## Al₅PAs₄ (R3m)
HSEsol results
computed Eg^dir: 2.661 eV

## wurtzite GaSb
HSE06@PBE results
computed Eg^dir: 0.684 eV
observed: GaSb (P63mc): band gap = 0.84 eV (nanostructure, monochromated valence EELS onset)

## β-Ga₂O₃ (C2/m), (1 1 0) face, 12.0 Å slab
HSE06@PBE results
computed Eg^dir: 3.455 eV
observed: bulk Ga2O3 (β, C2/m): smallest direct gap = 4.9 eV (ARPES)

## CSi₂N₄ (P2₁/m), (0 1 0) face, 6.9 Å slab
HSE06@PBE results
computed Eg^dir: 2.177 eV

## In₂SeS (Cm), two-dimensional structure, thickness of 2 layers
HSE06@PBE results
computed Eg^dir: 1.883 eV

## B1 ZnO, (0 0 1) face, 6.4 Å slab
HSE06@PBE results
computed Eg^dir: 3.776 eV
observed: bulk ZnO (wurtzite, P63mc): band gap = 3.2 eV

## Ag₂NaSbS₄ (I4̄2m)
HSE06@PBE results
computed Eg^dir: 1.647 eV

## Ag₂GeS₃ (Cmc2₁), (0 1 0) face, 7.0 Å slab
HSE06@PBE results
computed Eg^dir: 2.371 eV
observed: bulk Ag2GeS3 (Cmc21): smallest direct gap = 2.13 eV (powder, UV-vis diffuse reflectance)

## rock-salt CdS, (0 0 1) face, 13.6 Å slab
PBE+SOC results
remark: doubtful: the gap is so narrow that the bands may be crossed or inverted
computed Eg^dir: 1.378 eV
observed: bulk CdS (hexagonal, P63mc): band gap = 2.53 eV

## NbFeSb (niobium iron antimonide) (F4̄3m)
hybrid DFT (HSE06) results
computed Eg^dir: 2.027 eV

## Bi₂Te₂S (R3̄m), two-dimensional structure, 1-layer-thick film
HSE06@PBE results
computed Eg^dir: 1.815 eV
observed: bulk Bi2Te2S (R-3m): band gap = 0.22 eV (polycrystal, from the Seebeck coefficient against temperature)

## MoWTe4 (C2/m)
PBE0@PBE results
computed Eg^dir: 2.014 eV

## Al₄AsSb₃ (Cm), (0 1 0) face, 6.4 Å slab
TPSS results
remark: doubtful: the gap is so narrow that the bands may be crossed or inverted
computed Eg^dir: 0.103 eV

## marcasite-type FeSe₂ (Pnnm)
DFT (PBE) results
remark: doubtful
computed Eg^dir: 0.842 eV

## CdI2-type MgI2 (P-3m1), sheet, 2 layers
HSE06+D3(BJ) results
computed Eg^dir: 4.955 eV

## GaInSSe (P3m1), two-dimensional structure, thickness of 3 layers
HSE06@PBE results
computed Eg^dir: 1.672 eV